First-principles data

We ran r²SCAN on trigonal platinum dibismuthide (space group P31m, trigonal) ((0001) in-plane biaxial strain of -3%) and found that its lattice parameter along the a axis is 6.430 angstrom, its lattice parameter c is 6.608 angstrom, its density ρ is 12.91 g/cc, its mean nearest-neighbour distance is 2.785 angstrom, its shortest bond length from Bi to its first coordination sphere is 2.756 angstrom and its d_max from Bi to its first coordination shell is 2.840 angstrom. Measurements on unstrained PtBi2 (pyrite, Pa-3) find a density of 13.526 g/cm³ (298 K). Measurements on unstrained PtBi2 (trigonal layered, P31m) find a = 6.571, c = 6.159 Å (single crystal).